Ti6RuSi11 (P1), two solute atoms far from each other / r2SCAN / density of states within about 0.4 eV of the Fermi level 0.458 states/eV per atom / interaction energy of the pair (negative for attraction) -0.236 eV
ordered Hf0.375Zr0.5Ti0.125N (R-3m), sulfur on the nitrogen site (S_N) (next to 3 Hf and 3 Zr), 1 out of 16 / r2SCAN / density of states within about 0.4 eV of the Fermi level 0.342 states/eV per atom
BaAl2Si2 (I4/mmm) / HSE03+SOC / density of states within about 0.4 eV of the Fermi level 0.222 states/eV per atom
Mg6Rh2Pd (P-3m1), Zn substituting for Mg (next to 3 Mg, 1 Pd and 3 Rh), 1 in 24 / PBEsol / density of states within about 0.4 eV of the Fermi level 0.340 states/eV per atom
Sc4Ag2HgAl (C2/m) / r2SCAN / density of states within about 0.4 eV of the Fermi level 0.759 states/eV per atom
Rh3Pb2S2 (R-3m), Cd substituting for Pb (6-fold site), 1 in 8 / r2SCAN / density of states within about 0.4 eV of the Fermi level 0.394 states/eV per atom
YNiZn11 (P-1) / HSE06 / density of states within about 0.4 eV of the Fermi level 0.296 states/eV per atom
Zr3N (R-3c), neutral zirconium vacancy (V_Zr), periodic cell with 32 atoms / HISS / density of states within about 0.4 eV of the Fermi level 0.550 states/eV per atom
MgTi5N6 (C2/m) / r2SCAN / density of states within about 0.4 eV of the Fermi level 0.319 states/eV per atom
LaMnSiN (P4/nmm), neutral Si vacancy, 32-atom cell / HSE06 / density of states within about 0.4 eV of the Fermi level 0.338 states/eV per atom / spin polarisation near the Fermi level -17.24 % / net spin moment of the cell 27.94 μB / largest spin moment on one atom 3.851 μB
Ca3LaAl8 (R3m), Ta substituting for Ca (next to 12 Al, 3 Ca and 1 La), 8.33% Ta / r2SCAN / density of states within about 0.4 eV of the Fermi level 0.462 states/eV per atom
Ta2Nb2RuCo7 (C2/m), Au substituting for Co (site 3 of 4), 1 in 21 / PBEsol / density of states within about 0.4 eV of the Fermi level 1.430 states/eV per atom
TaCu2Al (P4mm), cadmium on the aluminum site (Cd_Al), 1 out of 8 / AM05 / density of states within about 0.4 eV of the Fermi level 0.422 states/eV per atom
SrCuSi3 (I4mm), neutral strontium vacancy (V_Sr), periodic cell with 25 atoms / r2SCAN / density of states within about 0.4 eV of the Fermi level 0.270 states/eV per atom
VMoO5 (P4/n) / LDA / density of states within about 0.4 eV of the Fermi level 0.317 states/eV per atom / largest spin moment on one atom 0.000 μB [experimental value: ordered moment = 0.41 μB (for V, 2 K, neutron powder diffraction)]
CoAuSn6 (R-3) / HISS / density of states within about 0.4 eV of the Fermi level 0.329 states/eV per atom
ScZn2Ga2 (I4/mmm), Si substituting for Ga, 1 in 10 / GAM / density of states within about 0.4 eV of the Fermi level 0.269 states/eV per atom
Ti3Mo4RuN8 (Cm), neutral titanium vacancy (V_Ti) (site 2 of 3), periodic cell with 32 atoms / HSE12 / density of states within about 0.4 eV of the Fermi level 0.208 states/eV per atom
LaRh6Se8 (R-3), boron on the selenium site (B_Se) (3-fold site), 1 out of 16 / r²SCAN-L / density of states within about 0.4 eV of the Fermi level 0.481 states/eV per atom
Ca2PtAl3 (P63/mmc), neutral calcium vacancy (V_Ca), periodic cell with 36 atoms / r2SCAN / density of states within about 0.4 eV of the Fermi level 0.367 states/eV per atom
ordered Zr0.875Ti0.125N (P4/mmm) / LDA / density of states within about 0.4 eV of the Fermi level 0.346 states/eV per atom
La3Rh2PtSn3 (P31m), neutral Sn vacancy, 27-atom cell / WC / density of states within about 0.4 eV of the Fermi level 0.580 states/eV per atom
ScTi2Ir9 (P4/mmm), Ag substituting for Ir (site 1 of 4), 11.1% Ag / HSE06 / density of states within about 0.4 eV of the Fermi level 0.558 states/eV per atom
Mg7YZn5 (Cm) / PBEsol / density of states within about 0.4 eV of the Fermi level 0.332 states/eV per atom